Computed values

AlGa2NAs2 (P3m1) by HSEsol → calculated band gap 0.00 eV
GaIn3TeSe3 (P3m1), +1% uniaxial strain along [11-20] by PBE+D3(BJ) → calculated band gap 0.20 eV
cesium strontium chloride (Cm), -0.75% uniaxial strain along [100] by DFT (PBEsol) → calculated band gap 4.98 eV
Nb2Zr2Pb2SrO12 (R-3m), on the lattice of Ba2SrZr2Nb2O12 by HSE06@PBE → calculated band gap 4.10 eV
zinc-blende indium phosphide, +0.5% biaxial strain in the (001) plane by HSE06 hybrid DFT → calculated band gap 0.98 eV [experiment: unstrained InP (zinc-blende, F-43m): band gap 1.29 eV]
8H-silicon carbide, +0.8% biaxial strain in the (0001) plane by HSE06@PBE → calculated band gap 2.67 eV [experiment: unstrained SiC (8-layer polytype, P63mc): band gap 2.8 eV (optical)]
TiGeO4 (P-421m) by PBE0 → calculated band gap 3.95 eV
Ni2PtCo3Fe2 (Pmmm), -3% biaxial strain in the (001) plane by DFT (PBEsol) → calculated band gap 0.00 eV